Simulation summary

With r2SCAN, we obtain for MnNi6Al in P4/mmm, No. 123 a net magnetic moment μ of 0.79 μB/atom. In the lab, Mn0.5Al0.5Ni3 (alloy, Pm-3m) shows a saturation moment per atom of 0.465 μB (Spontaneous magnetisation extrapolated to 0 K).